Simulation summary

AuCuSeS$_3$ (P2$_1$/m), (001) face, film thickness 15.3 Å; HSE06; calculated band gap: 1.27 eV
LaAs$_2$ (P2$_1$/c), (010) face, film thickness 10.2 Å; r²SCAN; mean distance to the nearest neighbour: 2.653 Å; distance between the film's outermost nuclei: 8.520 Å; shortest distance between two atoms: 2.432 Å
Pb$_8$Sn$_2$S$_5$Se$_5$ (P$\bar{1}$), point defect Sn$_{\mathrm{Pb}}^{0}$ (site 4 of 4), calculated in a cell of 40 atoms; PBEsol; mean outward shift of the defect site's first shell of neighbours: -0.055 Å; largest shift of a host atom: 0.086 Å
C40 TaGe$_2$; LDA; density of states within about 0.4 eV of the Fermi level: 0.317 states/eV per atom
RbHI$_2$ (I4/mcm); MACE-MPA-0 (machine-learned potential); shear modulus (Hill average): 5.33 GPa; Young's modulus (Hill average): 13.49 GPa; elastic constant C11: 20.85 GPa; elastic constant C12: 11.24 GPa; elastic constant C13: 5.13 GPa; elastic constant C33: 10.34 GPa
Zr$_3$Ti$_4$As$_4$ (Immm), point defect Zr$_{\mathrm{i}}^{0}$, calculated in a cell of 33 atoms; r²SCAN; largest shift of a host atom: 1.125 Å
Au$_3$Sn$_2$Bi (P2$_1$/m), (010) face, film thickness 8.4 Å; r2SCAN+SOC (remark: doubtful: it includes the strain energy of another functional's geometry); surface energy: 0.55 J/m²
ReSSe (I-4m2), neutral S-on-Se antisite, 24-atom cell; HSEsol; calculated widest gap near the Fermi level: 0.986 eV; calculated gap between filled and empty levels: 0.986 eV [expt.: undoped ReSSe (alloy, P-1): optical gap 1.39 eV (exciton peak in optical absorption)]
Au$_3$Cu$_2$ (Fmmm); r²SCAN; bulk modulus: 154 GPa
CrVO4-type InVO$_4$; r²SCAN; energy of formation: -2.31 eV per atom
Ba$_2$ZnSn (Fm$\bar{3}$m), (110) face, film thickness 8.7 Å; TM (remark: doubtful); work function: 2.86 eV
Au$_2$Al, thin film exposing the (110) face, thickness of about 8 Å, with substitution of the outermost Al by Ga; HSE06 (remark: doubtful); density of states within about 0.2 eV of the Fermi level: 0.304 states/eV per atom
Ti$_4$MoRu$_3$ (P4/mmm), point defect Nb$_{\mathrm{Ti}}$ (next to 8 Ru), 1 of 16 replaced; HSE06; density of states within about 0.4 eV of the Fermi level: 0.425 states/eV per atom
NiCuAl (I4mm), (110) face, film thickness 8.2 Å; LDA; density of states within about 0.2 eV of the Fermi level: 0.499 states/eV per atom
ScSbO$_4$ (I4$_1$md), point defect Sn$_{\mathrm{Sb}}$, 1 of 4 replaced; PBEsol; substitution energy: 0.96 eV
InAl$_3$As$_2$Sb$_2$ (R3m), point defect Sb$_{\mathrm{In}}^{0}$, calculated in a cell of 32 atoms; r²SCAN; net spin moment of the cell: 0.074 μB; largest spin moment on one atom: 0.021 μB
Ca$_2$Zn$_3$Al (P6$_3$/mmc), (10$\bar{1}$0) face, film thickness 9.6 Å; PBEsol; work function: 2.88 eV
WRh7 (Fm-3m), neutral Rh-on-W antisite, 32-atom cell, Rh-rich; PBEsol; defect formation energy: 0.00 eV
HfAu$_5$Zn$_4$ (P4/mmm); PBEsol; lowest optical phonon at the zone centre (negative if imaginary): 35.68 cm⁻¹
ScAlGe (Cmcm), (100) surface, 9.8 Å film; r2SCAN+rVV10; density of states within about 0.2 eV of the Fermi level: 0.459 states/eV per atom
ScFe4As2 (P42/mnm), (100) surface, 6.9 Å film; HSE06; calculated band gap: 0.00 eV
chalcopyrite CuAlTe$_2$, point defect Ag$_{\mathrm{Cu}}$, 1 of 8 replaced; r²SCAN; lattice constant a: 6.079 Å; lattice constant c: 12.03 Å; mean distance from the doped site to its 4 nearest neighbours: 2.741 Å; change in volume per atom: 1.437 %
Chevrel phase CaMo$_6$Se$_8$, point defect Te$_{\mathrm{Se}}$ (next to 1 Ca and 3 Mo), 1 of 16 replaced; N12; density of states within about 0.4 eV of the Fermi level: 0.428 states/eV per atom
Cd$_2$HgSSe$_2$ (Cmc2$_1$), (010) face, film thickness 11.0 Å; r²SCAN; ionization potential: 5.90 eV
AgSbTe$_2$ (Fd$\bar{3}$m), (110) face, film thickness 6.0 Å; HSE06; calculated band gap: 0.78 eV [expt.: bulk AgSbTe2 (alloy, Fm-3m): band gap 0.38 eV (infrared diffuse reflectance edge)]
La$_2$PdSi$_3$ (P6/mmm), point defect As$_{\mathrm{Si}}$, 1 of 12 replaced; MS-B86bl (remark: doubtful: it includes the strain energy of another functional's geometry); substitution energy: -0.39 eV
Ca$_3$IrAl$_3$Si$_2$ (P$\bar{6}$2m), (10$\bar{1}$0) face, film thickness 5.9 Å; r²SCAN; surface energy: 1.23 J/m²
MgLaPt (P4/nmm), (100) face, film thickness 10.5 Å; HSE06; work function: 3.17 eV
Hf$_3$Zr$_3$CN$_3$ (Cm), point defect V$_{\mathrm{N}}^{0}$ (site 1 of 3), calculated in a cell of 30 atoms; r²SCAN; mean outward shift of the defect site's first shell of neighbours: 0.057 Å; largest shift of a host atom: 0.082 Å
Ba2LaTaO6 (R-3), Re substituting for Ta, 1 in 4; PBEsol; substitution energy: 5.37 eV
Fe$_5$Co$_2$Ni (Pm); r²SCAN; lattice constant a: 2.458 Å; lattice constant b: 4.001 Å; lattice constant c: 9.325 Å
VTe$_4$, two-dimensional crystal; PBEsol (remark: doubtful: the moment doesn't fit the electron count, so bands are partly filled on this k-mesh); largest spin moment on one atom: 1.235 μB